With LDA, we obtain for a (110)-oriented surface of rock-salt ScP (No. 225) (5.6-Å-thick slab) a mean density of states in a window of roughly ±0.2 eV centred on EF of 0.447 states/eV per atom.
With PBE, we obtain for v_Gd⁰ in LaGdH6 (No. 166) (32-atom supercell) a total spin magnetic moment of the cell of 20.58 Bohr magnetons and a highest spin moment of any atom of 6.767 Bohr magnetons.
Calculations on BaAg2ZrO4 (No. 12) with PBE yield a volume of 18.9 Å^3/atom.
Calculations on a sheet of W3S5Se (Cm) (1 layer) with PBE+D3(BJ) yield a formation energy per atom of -0.80 eV atom⁻¹.
Calculations on a (110)-oriented surface of Li2AuGa (No. 216) (6.5-Å-thick slab) with LDA (remark: doubtful: it includes the strain energy of another functional's geometry) yield a surface energy σ of 1.19 J m⁻².
With SCAN, we obtain for F_i⁰ in CrF3 (No. 167) (32-atom simulation cell, Cr-rich chemical potentials) (remark: doubtful: it includes the strain energy of another functional's geometry) a formation energy of 5.09 eV.
With vdW-DF-cx, we obtain for v_C⁰ in Hf3CN2 (No. 164) (24-atom cell, chemical potentials of the pure elements) (remark: doubtful: it includes the strain energy of another functional's geometry) a formation energy of 2.25 eV.
Calculations on the (11-20) surface of InAl2N2As (P3m1) (8.7 Å film) with r2SCAN+D3(BJ) yield a surface energy σ of 0.74 J m⁻².
With MACE-MPA-0 (machine-learned potential), we obtain for a (001)-oriented surface of CoPdGe2 (No. 4) (14.6-Å-thick slab) a surface energy σ of 0.85 J m⁻².
Calculations on a (001)-oriented surface of FeSi-type RuSi (No. 198) (4.7-Å-thick slab) with PBE yield a surface energy σ of 1.99 J m⁻².
With vdW-DF2, we obtain for a (110)-oriented surface of body-centered cubic K (7.4-Å-thick slab) (remark: doubtful: the k-mesh, or the interpolation on it, may be too coarse) an E_vac − EF of 1.36 eV. Experiment gives it a work function of 2.39 eV (single crystal, (110) face).
Calculations on In8SeS7 (Cm) with PET-MAD-S 1.6 (machine-learned potential) yield a volume of 25.1 Å^3/atom.
With PBEsol, we obtain for a (11-20)-oriented surface of ordered Ga0.2Al0.8Sb (No. 160) (6.5-Å-thick slab) a surface energy σ of 0.64 J m⁻².
Calculations on P_Sb⁰ in Al4N2SbP (No. 6) (32-atom supercell) with PBEsol yield a mean density of states in a window of roughly ±0.4 eV centred on EF of 0.117 states/eV per atom.
With PET-MAD-S 1.6 (machine-learned potential), we obtain for a (110)-oriented surface of Ti2ZnSi (No. 47) (6.7-Å-thick slab) a surface energy σ of 1.86 J m⁻².
Calculations on the (110) surface of L10 MnGa (P4/mmm) (7.6 Å film) with PBEsol yield a mean density of states in a window of roughly ±0.2 eV centred on EF of 0.753 states/eV per atom, a spin polarization P close to the Fermi level of 7.83 % and a highest spin moment of any atom of 2.818 Bohr magnetons.
Calculations on a (111)-oriented surface of Ta3Cu (No. 221) (4.6-Å-thick slab) with PBE yield an E_vac − EF of 4.50 eV.
Calculations on Bi_Ta in a sheet of TaS2 (biaxial ε∥ = +4%, doping level 1 in 12) with r2SCAN+SOC (remark: doubtful: it includes the strain energy of another functional's geometry) yield an energy of substitution of 3.02 eV.
Calculations on VNbC2 (No. 187) with PET-OMat-S (machine-learned potential) (remark: without LO-TO splitting) yield a highest optical phonon frequency at Γ of 672 cm-1.
Calculations on a (110)-oriented surface of GaSb (4.4-Å-thick slab) with PBE yield an avg. NN distance rNN of 2.647 Å, a vertical distance between the film's topmost and bottommost nuclei of 2.789 Å and a smallest interatomic separation of 2.647 Å.
With HSE06, we obtain for a (11-20)-oriented surface of ordered In0.75Ga0.25N (No. 160) (8.6-Å-thick slab) an electron affinity of 4.43 eV.
Calculations on Ga2Al2Sb3As (No. 6) with HSE06 (remark: doubtful: it includes the strain energy of another functional's geometry) yield a mixing enthalpy with respect to R3m GaAlSb2 and R3m GaAlAs2 of 17.51 meV per atom.
Calculations on TaRuO4 (No. 65) with LDA yield a lattice constant a of 6.430 Å, a cell length b of 6.538 Å, a c lattice constant of 3.091 Å, a density of 8.843 g/cm³, an avg. NN distance rNN of 1.984 Å and a smallest interatomic separation of 1.974 Å.
Calculations on a (11-20)-oriented surface of MgGeO3 ilmenite (9.8-Å-thick slab) with HSE06@PBE yield an electron affinity of 3.78 eV.
With SevenNet-l3i5 (machine-learned potential), we obtain for Sb_Ta in TaMoS2Te2 (No. 187) (1/4 substitution) (remark: doubtful: it includes the strain energy of another functional's geometry) an energy of substitution of 1.22 eV.
Calculations on a 2D sheet of GaS (No. 166) (1-layer) with r2SCAN yield a valence band maximum below the vacuum level of 6.53 eV. As measured, GaS (P63/mmc) has an ionisation energy of 6.5 eV (ultraviolet photoemission in ultrahigh vacuum).
Calculations on a neutral H interstitial in B2 RuAl (Pm-3m) (32-atom cell) with PBE yield a mean density of states in a window of roughly ±0.4 eV centred on EF of 0.679 states/eV per atom.
Calculations on a (11-20)-oriented surface of ZnGeN2 (No. 160) (8.0-Å-thick slab) with PBE+D3 yield an electron affinity of 4.87 eV.
With LDA, we obtain for HfMoCN (No. 156) a mean density of states in a window of roughly ±0.2 eV centred on EF of 0.351 states/eV per atom and an avg. Fermi velocity vF of 3.616 10⁵ m/s.
Calculations on ordered Sc0.25Al0.75N (No. 221) with PET-OMAD-S (machine-learned potential) yield a volume of 9.2 Å^3/atom.
Calculations on the (100) surface of Cs5ClBr4 (I4/m) (11.3 Å film) with PBEsol yield a valence band maximum below the vacuum level of 5.47 eV.
With PBE, we obtain for a (0001)-oriented surface of β-Si3N4 (7.3-Å-thick slab) a valence band maximum below the vacuum level of 5.78 eV.